First-principles data

r2SCAN+rVV10 predicts that Cu2NiAl3 (P4/mmm, tetragonal) has an atomic volume of 12.4 Å3/atom. PET-MAD-S 1.6 (machine-learned potential) gives BaLaCl5 (C2/c) an atomic volume of 27.7 Å3/atom. GFN1-xTB (tight binding) gives Al3P2As (Pmn2_1, orthorhombic) an atomic volume of 21.5 Å3/atom. SOGGA gives InSc2Zr (P4/mmm, tetragonal) an atomic volume of 22.2 Å3/atom. MACE-MPA-0+D3(BJ) (machine-learned potential) predicts that BiSb3Te6 (Pm, monoclinic) has an atomic volume of 32.2 Å3/atom. r2SCAN gives Nb3Ni (Pm-3n, cubic) an atomic volume of 16.3 Å3/atom. r2SCAN gives In2GaBSb4 (Pmm2, orthorhombic) an atomic volume of 28.9 Å3/atom. rVV10 gives TeAt (P-1, triclinic) an atomic volume of 49.1 Å3/atom. MACE-MPA-0 (machine-learned potential) predicts that Ba2VO4 (I4/mmm) (+1% biaxial strain in the (100) plane) has an atomic volume of 16.0 Å3/atom. SevenNet-l3i5 (machine-learned potential) gives CsRbTeF6 (P3) (-1% biaxial strain in the (0001) plane) an atomic volume of 19.9 Å3/atom. In experiments on MgF2 (P42/mnm), the volume is 10.87 Å³/atom (diffraction). PET-OMAD-S (machine-learned potential) predicts that rutile magnesium difluoride (P4_2/mnm, tetragonal) has an atomic volume of 11.0 Å3/atom. PBEsol predicts that Ba4RhAsBrCl (P2/m, monoclinic) has an atomic volume of 34.3 Å3/atom. In the lab, unstrained PtS (P42/mmc) shows a volume of 18.36 Å³/atom (diffraction). LDA predicts that tetragonal platinous sulfide (-1% [100] uniaxial strain) has an atomic volume of 17.9 Å3/atom. r2SCAN+SOC gives Ti2AgCuAl2 (P-6m2, hexagonal) an atomic volume of 15.5 Å3/atom. PBEsol gives Sc4SnO2Se (P-6m2) an atomic volume of 15.5 Å3/atom. PET-MAD-S 1.6+D3(BJ) (machine-learned potential) gives ordered Ga0.5Al0.5As0.5Sb0.5 (Pmc2_1, orthorhombic) (+0.5% isotropic strain within the (100) plane) an atomic volume of 25.7 Å3/atom. r2SCAN gives LaSbS2F2 (Pmn21) (+1.5% biaxial strain in the (001) plane) an atomic volume of 20.2 Å3/atom. PET-OMat-S (machine-learned potential) predicts that AlB2N3 (Cmc2_1, orthorhombic) (+3% isotropic strain within the (001) plane) has an atomic volume of 7.7 Å3/atom. LDA gives TaNiSi (P-6m2, hexagonal) an atomic volume of 13.0 Å3/atom. HSE06 predicts that MgWN2 (P6_3mc, hexagonal) has an atomic volume of 10.7 Å3/atom. PBEsol+D3 gives RbBrF2 (R-3m) an atomic volume of 26.2 Å3/atom. SevenNet-0+D3(BJ) (machine-learned potential) predicts that ScSb2Se2S2Br (C2/m) (+1% uniaxial strain along [010]) has an atomic volume of 23.7 Å3/atom. TM predicts that BeHg3Se2Te2 (Pmm2, orthorhombic) has an atomic volume of 28.4 Å3/atom. HSE06 gives BeCN2 (I-4m2, tetragonal) (pressurized to 5 GPa) an atomic volume of 9.1 Å3/atom. PET-OMat-S (machine-learned potential) predicts that LiTlRuH6 (P312) has an atomic volume of 10.7 Å3/atom. In experiments on NaBeAs (P63/mmc), the volume is 18.85 Å³/atom (diffraction). PET-OMat-S+D3(BJ) (machine-learned potential) gives NaBeAs (P6_3/mmc, hexagonal) an atomic volume of 17.9 Å3/atom. PBEsol gives NaAg3ZrSe4 (P-43m, cubic) an atomic volume of 26.8 Å3/atom. optPBE-vdW gives Ir2NiAg2 (R-3m, rhombohedral) an atomic volume of 15.2 Å3/atom. r2SCAN gives chalcopyrite zinc silicon diphosphide (+1.5% isotropic strain within the (001) plane) an atomic volume of 19.2 Å3/atom. PBEsol predicts that WMn2 (Fd-3m, cubic) has an atomic volume of 12.0 Å3/atom. HSE06 predicts that TiRu5 (Cmmm, orthorhombic) has an atomic volume of 13.8 Å3/atom. SCAN+rVV10 predicts that ordered LiIn0.5Ga0.5Se2 (I-4, tetragonal) has an atomic volume of 24.3 Å3/atom.